DFT results

Cs<sub>2</sub>LiAlH<sub>6</sub> in Fm-3m, cubic was studied in DSH, where its computed VBM–CBM gap equals 4.11 eV.

Within DD-r2SCANH, KPb<sub>2</sub>F<sub>5</sub> in I4/mmm, tetragonal is found to have a computed VBM–CBM gap of 6.57 eV.

LiSeO<sub>2</sub>F in P2<sub>1</sub>/m, monoclinic was studied in PBEsol, where its computed VBM–CBM gap equals 2.99 eV.

XeF<sub>4</sub> in I4/m, tetragonal (under 2 GPa pressure) was studied in rVV10, where its computed VBM–CBM gap equals 2.78 eV.

Within r²SCAN, Ti<sub>7</sub>Te in Fm-3m, cubic (under 3 GPa pressure) is found to have a computed VBM–CBM gap of 0.00 eV.

Ti4SnS7Se3 in P3m1 (on the lattice of Hf4SnS7Se3) was studied in HSE06+D3(BJ), where its computed VBM–CBM gap equals 0.88 eV.

Zr6C3N in C2 was studied in SOGGA, where its computed VBM–CBM gap equals 0.00 eV.

zircon LuVO<sub>4</sub> (-1% axial strain in the [110] direction) was studied in DD-PBE0, where its computed VBM–CBM gap equals 4.93 eV. In experiments on unstrained LuVO4 (I41/amd), the band gap is 3.76 eV (optical absorption).

Within rMS-RPBEl, HfCrN in P4/nmm, tetragonal (-1% axial strain in the [001] direction) is found to have a computed VBM–CBM gap of 0.00 eV.

Within rMS-RPBEl, PtPd<sub>3</sub>Fe<sub>4</sub> in I4/mmm, tetragonal (collinear AFM, moments changing sign from one (001) plane to the next) is found to have a computed VBM–CBM gap of 0.00 eV.

C<sub>5</sub>H<sub>4</sub>N<sub>2</sub>O<sub>3</sub>Se<sub>2</sub> in P-1, triclinic (under 2 GPa pressure) was studied in evGW0@PBEsol, where its computed VBM–CBM gap equals 3.90 eV.

CoAg in R-3m, rhombohedral (under 8 GPa pressure) was studied in HSE06, where its computed VBM–CBM gap equals 0.00 eV.

Within LDA, HfZr<sub>2</sub>SiC<sub>4</sub> in P3m1, trigonal is found to have a computed VBM–CBM gap of 0.63 eV.

AlF2Br in C2/m was studied in r2SCAN+D3(BJ), where its computed VBM–CBM gap equals 5.03 eV.

Within B3PW91, Zr<sub>4</sub>Fe<sub>2</sub>Pt<sub>2</sub>SbAs<sub>3</sub> in C2, monoclinic is found to have a computed VBM–CBM gap of 1.95 eV.

Ge<sub>5</sub>Si<sub>2</sub> in R3m, rhombohedral was studied in AM05, where its computed VBM–CBM gap equals 0.41 eV.